Within PET-OMAD-S (machine-learned potential), In6P5Sb (Cm) (remark: without LO-TO splitting) is found to have an ω$_{max}$(Γ) of 322 cm⁻¹.
Within DFT-PBE, ordered Si$_{0.5}$Sn$_{0.5}$ (Fm$\bar{3}$m) (+1.5% (001) biaxial strain) (remark: without LO-TO splitting) is found to have an ω$_{max}$(Γ) of 194 cm⁻¹.
pyrite-type NiAs$_{2}$ (Pa$\bar{3}$) was studied in PET-OMat-S (machine-learned potential) (remark: without LO-TO splitting), where its ω$_{max}$(Γ) equals 265 cm⁻¹.
graphite (C) (P6$_{3}$/mmc) was studied in rVV10 (remark: without LO-TO splitting), where its ω$_{max}$(Γ) equals 1499 cm⁻¹. When it is measured, the highest zone-centre phonon is 1338 cm⁻¹ (polycrystal, UV Raman).
Ni$_{2}$RuGe (Fm$\bar{3}$m) was studied in PET-OMat-S (machine-learned potential) (remark: without LO-TO splitting), where its ω$_{max}$(Γ) equals 197 cm⁻¹.
Within DFT-PBEsol, zhangpeishanite (BaFCl) (lattice fixed to that of BaFBr) (remark: without LO-TO splitting) is found to have an ω$_{max}$(Γ) of 259 cm⁻¹.
Within DFT-PBE, zinc-blende Si$_{0.5}$Ge$_{0.5}$ (F$\bar{4}$3m) (+3.6% (110) biaxial strain) (remark: without LO-TO splitting) is found to have an ω$_{max}$(Γ) of 386 cm⁻¹. When Si0.5Ge0.5 (diamond-type random alloy, Fd-3m) is measured, the highest zone-centre phonon is 490 cm⁻¹ (film, 300 K, Raman scattering).
Within PET-MAD-S 1.6 (machine-learned potential), AuNbCGe (R3m) (remark: without LO-TO splitting) is found to have an ω$_{max}$(Γ) of 605 cm⁻¹.